Simulation summary

Task: estimate the HSE06@PBE result for CsKH2F4 in I422 (+2.4% biaxial strain in the (001) plane).
Answer: computed smallest direct gap 8.651 eV

Q: What does HSE06@PBE give for As3N5 in Imm2, no. 44?
A: The computed smallest direct gap is 2.908 eV.

Q: What does r²SCAN give for NaBaF3 in Pm-3m, no. 221?
A: The computed smallest direct gap is 6.791 eV.

Q: What does HSE06@PBE give for Ge3SiO8 in C2, no. 5 (biaxially strained by +0.8% in the (010) plane)?
A: The computed smallest direct gap is 5.486 eV.

Q: What does GW (G0W0@PBE) give for SnSi3 in P-4m2, no. 115?
A: The computed smallest direct gap is 0.918 eV.

Task: estimate the WC result for YTaO4 in I-4m2, no. 119 (lattice parameters set to ScTaO4 values).
Answer: computed smallest direct gap 3.094 eV
In the lab, unstrained YTaO4 (C2/c) shows a band gap of 5.0 eV (transmittance).

Q: What does HSE06@PBE give for MoWO6 in P4/mmm, no. 123 (biaxially strained by +0.5% in the (001) plane)?
A: The computed smallest direct gap is 1.769 eV.

Task: estimate the PBE result for Sc3Ga2AlN6 in P3m1, no. 156 (biaxially strained by +1.5% in the (0001) plane).
Answer: computed smallest direct gap 2.411 eV